Computed values

Crystal; Space group; System; Method; Result; observed
TlZnF6; R-3; -; DFT-r2SCAN; theoretical band gap with SOC 0.00 eV; -
C14 ZrFe2; P63/mmc; -; DFT-r2SCAN; cell volume per atom 15.0 A^3/atom; ZrFe2 (Fd-3m): volume 14.83 Å³/atom (diffraction)
MgVSiO5; P1; -; r²SCAN+U; "G-modulus 73.2 GPa; E 185 GPa; Poisson's ratio 0.26; mass density 3.69 g/cm^3; B 117 GPa; universal anisotropy factor AU 0.98"; -
Sr4GeAs4; P-43n; -; r²SCAN+rVV10 shifted to the HSE06 gap; "direct contribution to the absorption coefficient at 589 nm 9.6 per μm; η_max of an ideal 0.5 μm thick solar cell (direct transitions only) 22.0 %"; -
WNi4Pt4; I4/mmm; -; DFT-r2SCAN; net magnetization 0.23 μB per atom; -
AlB2-type ScB2; -; -; DFT-r2SCAN; worst-axis resistivity scaling figure of merit ρ0 × λ 12.1 ×10⁻¹⁶ Ω m²; -
BaAlSn3; I4mm; 119Sn Mössbauer effect; DFT-r2SCAN; average isomer shift relative to CaSnO3 or SnO2 2.26 mm/s; -
Sr2PtAl; R3m; -; r²SCAN+rVV10; "elastic constant C11 51.2 GPa; elastic constant C12 37.4 GPa; elastic constant C13 15.2 GPa; elastic constant C33 34.0 GPa; elastic constant C44 5.0 GPa; elastic constant C14 2.1 GPa"; -
NiSe2; P-3m1; -; r²SCAN+rVV10; "Drude plasma energy ħΩ_p 4.41 eV; RMS Fermi velocity 5.66 ×10⁵ m/s; resistivity–mean free path product (ρλ) 15.0 ×10⁻¹⁶ Ω m²; smallest intraband plasma frequency 4.32 eV; Drude plasma energy (maximum over directions) 4.46 eV; ρ0λ along the best axis 15.0 ×10⁻¹⁶ Ω m²"; -
B18H16S2; P21/c; -; DFT-HSE06; theoretical bandgap 5.07 eV; -
TaMnCo4; F-43m; -; r²SCAN + spin-orbit coupling; magnetic polarization J (spin only) 1.47 T; -
K2Cu(CO3)2; Fdd2; -; r²SCAN shifted to the HSE06 gap; "n(0) 1.60; high-frequency dielectric constant ε∞ 2.56; n(589 nm) 1.63; long-wavelength refractive-index anisotropy 0.171; Δn at 589 nm 0.194; Vd 30"; -